## Pd3Te8 (space group R-3), (10-10) surface plane
RPBE results
adsorption energy of OH by RPBE: 0.92 eV
adsorption energy of OOH by RPBE: 4.27 eV
adsorption energy of OH less that of OOH by RPBE: -3.354 eV

## Ca2CrO4 (space group Pna2_1)
r²SCAN+U results
free energy of adsorbed OH: -0.25 eV
overpotential of oxygen evolution: 0.95 V
free energy of the step from OH to O: 1.51 eV
distance from 1.6 eV of the free energy of the step from OH to O: 0.09 eV

## NiIr3Sb8 (space group P2/m)
DFT-r2SCAN results
shear modulus: 54 GPa
Young's modulus: 141 GPa

## CuTaO3 (space group C2/m)
DD-RSH-CAM with spin-orbit coupling results
computed excess of the least direct gap over the band gap by DD-RSH-CAM: 0.04 eV

## double perovskite Ba2InNbO6
r²SCAN, averaged at 300 K, over all directions results
mean hole mass: 2.14 mₑ

## AuSeO3 (space group P-1)
DD-r²SCANH with spin-orbit coupling results
computed band gap: 2.74 eV

## PdAl4Si (space group R-3m)
RPA on RPBE's orbitals, for r²SCAN's lowest face results
surface energy by the RPA: 1.14 J/m²

## MgZn2S3 (space group Cmc2_1)
r²SCAN+rVV10 results
density: 3.41 g/cm³
energy above competing phases: 27 meV/atom
cohesive energy: 3.58 eV/atom

## W3Al2C (space group P4132), (210) surface
DFT-r2SCAN results
work function: 4.43 eV

## orthorhombic ZnGeN2 (space group Pna2_1)
r²SCAN, averaged at 300 K, over all directions results
mean hole mass: 1.34 mₑ

## Ba3OTe2 (space group P4/nmm)
DFT-HSE06 results
computed band gap: 2.47 eV

## Rb2AlF5 (space group Pnma)
DFT-r2SCAN results
shear modulus: 24 GPa
Young's modulus: 61 GPa

## VBe8Sn7As16 (space group I-4)
DFT-r2SCAN results
bulk modulus: 69 GPa

## D03 TaW3, (211) surface plane
r²SCAN+rVV10 results
surface energy: 4.05 J/m2

## MnRhAl2 (space group I4/mmm)
DFT-r2SCAN results
largest atomic moment: 3.37 μB
magnetisation: 0.00 T
size of the spin polarisation at Fermi level: 0.00 %
lead of parallel spins over the best other order: -121 meV per magnetic atom

## Ti3Pb (space group P6_3/mmc), (21-30) surface plane
DFT-r2SCAN results
surface energy: 1.42 J/m2

## Ta2VC2 (space group R-3m), dilute N solute
DFT-r2SCAN results
heat of solution of N on C's site: -1.64 eV
heat of solution of N on C's site at saturation: 0.58 eV
change of volume by one atom of N on C's site: -0.7 Å³

## Li5Ni2CoMn2O10 (space group P1)
r²SCAN+U+rVV10 results
largest atomic moment: 2.65 μB
magnetisation: 0.00 T
lead of parallel spins over the best other order: -14 meV per magnetic atom

## HfTiO4 (space group P2_12_12), F in an interstitial position
r²SCAN, against HSE06's band edges results
defect's donor level, below the conduction-band bottom: 2.32 eV
defect's deepest level, from the nearer band edge: 2.02 eV
defect's acceptor level, above the valence-band top: 2.02 eV

## Au2O3 (space group Fdd2)
DFT-r2SCAN results
volume: 13.3 Å³/atom
experiment: volume 12.95 Å³/atom (diffraction)

## TcIn32As7P24 (space group P1), (101) surface plane
r²SCAN+rVV10 results
surface energy: 0.77 J/m2

## PtTl (space group P6/mmm), face: (1 1 0)
RPBE results
remark: on (11−20)
potential of zero charge in RPBE: -1.13 V
double layer's capacitance in RPBE: 17.8 μF/cm²

## ZnSnAs2 (space group P-4m2)
r²SCAN+rVV10 results
share of the equilibrium shape on {001}: 16.7 %

## tetragonal BaMoO4
DFT-HSE06 results
computed least direct gap: 5.73 eV
computed band gap with spin-orbit coupling: 5.72 eV
density: 4.88 g/cm³
energy above competing phases: -145 meV/atom
experiment: optical gap 4.3 eV (scheelite, powder, solid-state synthesis at 900 C, crystallite size 154 nm, UV-Vis absorption), optical gap 4.43 eV (at an unstated temperature, by optical absorption, on a single crystal), density 4.975 g/cm³ (298 K)

## Sr3Co2O6 (space group R-3c)
DFT-r2SCAN results
shear modulus: 55 GPa
Young's modulus: 146 GPa

## Y6C2N (space group C2/m)
DFT (LDA) results
formation energy: -0.67 eV/atom

## CaBiTaO5 (space group Pbca)
derived from HSE06, and from the study of self-trapping (r²SCAN, with the carrier's self-interaction removed), with any spin-orbit correction results
computed band gap, with any spin-orbit shift, less the depth of the self-trapped hole's level: 2.06 eV

## V2Mo (space group Fmmm)
DFT-r2SCAN results
shear modulus: 71 GPa
Young's modulus: 193 GPa

## AgZnInTe3 (space group Cm), neutral Ag vacancy defect, Ag-rich
r²SCAN+rVV10 results
formation energy: 0.29 eV

## gamma-CuMoO4, (01-2) surface plane
DFT-r2SCAN results
surface energy: 0.36 J/m2

## VFe2Be (space group Fm-3m), (111) surface plane
DFT-r2SCAN results
surface energy: 2.43 J/m2

## YScZn (space group Pnma), (010) surface plane
DFT-r2SCAN results
remark: on (010), with the saddle 0.59 eV below the gas
barrier to splitting gaseous NH3 in r2SCAN: 0.00 eV